{"formula": "cubic In5Ni4Sn3", "sg": "P-43m", "xc": "HSE", "formation enthalpy [eV atom⁻¹]": -0.24}
{"formula": "NbP2", "sg": "Immm", "xc": "WC", "average volume per atom [Å³ per atom]": 15.9}
{"formula": "orthorhombic CaFr2Te2", "sg": "Ibam", "xc": "PET-MAD-S 1.6 (machine-learned potential)", "average volume per atom [Å³ per atom]": 51.0}
{"formula": "MoN2F4", "sg": "P-1", "case": "-1.6% uniaxial strain along [100]", "xc": "LDA+SOC", "total magnetic moment per atom [μ_B/atom]": 0.28}
{"formula": "trigonal C4Ge3Ti", "sg": "P3m1", "xc": "PET-MAD-S 1.6 (machine-learned potential)", "wavenumber of the lowest-lying optical phonon at the Brillouin zone centre (negative if imaginary) [cm-1]": 106.8}
{"formula": "orthorhombic Ag2Zn", "sg": "Fmmm", "xc": "GGA-PBEsol", "remark": "without LO-TO splitting", "maximum zone-center phonon frequency (no LO-TO splitting) [cm-1]": 176}
{"formula": "Al5As4Sb", "sg": "I-4m2", "xc": "GGA-PBEsol", "arithmetic mean of the Voigt and Reuss shear moduli [GPa]": 36.59, "Young's modulus E in the Hill approximation [GPa]": 93.05, "elastic stiffness c11 [GPa]": 124.5, "elastic stiffness c12 [GPa]": 28.47, "elastic stiffness c13 [GPa]": 51.25}
{"formula": "MnIrGa", "sg": "I4mm", "case": "on the lattice of MnCoGa", "xc": "r²SCAN", "density of states N(E) averaged over approximately E_F ± 0.2 eV [states/eV per atom]": 0.759, "average electron speed at the Fermi level [10⁵ m/s]": 3.248, "spin polarization near the Fermi level [%]": -46.00, "maximum local spin moment [μB]": 3.696}
{"formula": "WMoN", "sg": "P4/nmm", "xc": "GGA-PBEsol", "wavenumber of the lowest-lying optical phonon at the Brillouin zone centre (negative if imaginary) [cm-1]": 104.7}
{"formula": "tetragonal ordered In0.25Ga0.25Al0.5N", "sg": "P-42m", "xc": "PET-MAD-S 1.6 (machine-learned potential)", "formation enthalpy [eV atom⁻¹]": -0.96}
{"formula": "tetragonal MgSe", "sg": "P42/mnm", "case": "(100) plane strained biaxially by +1.6%", "xc": "PBEsol+D4", "average volume per atom [Å³ per atom]": 26.0}
{"formula": "orthorhombic Co2Ni2PdPt", "sg": "Imm2", "xc": "PBEsol+SOC", "total magnetic moment per atom [μ_B/atom]": 0.91}
{"formula": "La2Y2PSbBi2", "sg": "P2/m", "case": "+2.4% biaxial strain in the (100) plane, other dimensions held", "xc": "DFT-LDA", "density of states N(E) averaged over approximately E_F ± 0.2 eV [states/eV per atom]": 0.166, "energy difference ΔE with respect to the unstrained lattice [meV per atom]": 15.12, "average in-plane normal stress (+ tensile, − compressive) [GPa]": 3.279}
{"formula": "triclinic AgMo4", "sg": "P-1", "xc": "vdW-DF2", "computed bandgap [eV]": 0.00}
{"formula": "monoclinic As2AuBi2Hg", "sg": "Pm", "xc": "r²SCAN", "remark": "doubtful: this method may have relaxed the cell to another structure than the given one; without LO-TO splitting", "maximum zone-center phonon frequency (no LO-TO splitting) [cm-1]": 163}
{"formula": "K2OsO2Br2Cl2", "sg": "Fmmm", "xc": "MACE-MPA-0+D3(BJ) (machine-learned potential)", "formation enthalpy [eV atom⁻¹]": -1.42}
{"formula": "MnGa4", "sg": "Im-3m", "case": "+2% biaxial strain in the (001) plane, other dimensions held", "xc": "OFR2", "density of states N(E) averaged over approximately E_F ± 0.4 eV [states/eV per atom]": 0.308, "maximum local spin moment [μB]": 1.577, "expt.": "unstrained MnGa4 (cubic PtHg4 type, Im-3m): ordered moment 0.8 μB (for Mn, 1.5 K, neutron powder diffraction)"}
{"formula": "cubic RhSbSe", "sg": "P213", "xc": "HSE", "computed smallest direct gap [eV]": 1.547}
{"formula": "tetragonal ClLiO4", "sg": "I-42m", "xc": "GGA-PBEsol", "m_e* [m_0]": 0.68}
{"formula": "SnGe3S8", "sg": "C2/m", "xc": "DFT-LDA", "hole effective mass (harmonic mean over directions) [m_0]": 0.587}
{"formula": "rhombohedral CdHfO3", "sg": "R-3", "case": "(10-10) plane strained biaxially by +1.6%", "xc": "PET-OMAD-S (machine-learned potential)", "energy difference ΔE with respect to the unstrained lattice [meV per atom]": 3.807, "average in-plane normal stress (+ tensile, − compressive) [GPa]": 2.919}
{"formula": "tetragonal CdNScY2", "sg": "P4/mmm", "xc": "AM05", "density of states N(E) averaged over approximately E_F ± 0.2 eV [states/eV per atom]": 0.743}
{"formula": "MnCo2Zn4", "sg": "R-3m", "xc": "LDA+SOC", "density of states N(E) averaged over approximately E_F ± 0.2 eV [states/eV per atom]": 0.482, "maximum local spin moment [μB]": 2.930, "highest atom-resolved orbital moment m_L in absolute value [μB]": 0.022}
{"formula": "tetragonal In2LuSc3Zn2", "sg": "I4mm", "xc": "HSE", "average volume per atom [Å³ per atom]": 21.2}